{"compound": "thio-LISICON Li4GeS4", "method": "vdW-DF3-opt2", "cell parameter a [angstrom]": 13.996, "b lattice parameter [angstrom]": 7.697, "unit-cell parameter c [angstrom]": 6.131, "measured": "a = 14.034, b = 7.755, c = 6.15 Å (diffraction, on the paper's own axes)"}
{"compound": "barium nickel fluoride BaNiF4", "space_group": "No. 36", "method": "B3LYP", "mean atomic volume [Å³/atom]": 15.3, "measured": "volume = 14.59 Å³/atom (296 K, diffraction)"}
{"compound": "alpha-Sn2Hg3K2S8", "method": "HSE", "calculated electronic band gap [eV]": 2.42, "measured": "band gap = 2.4 eV (α, orthorhombic)"}
{"compound": "tetragonal ErPO4", "method": "PBEsol, harmonic, on the crystal relaxed again in that", "remark": "without LO-TO splitting", "ω_max(Γ) [cm-1]": 1045, "measured": "highest zone-centre phonon = 1058 cm⁻¹ (295 K, micro-Raman)"}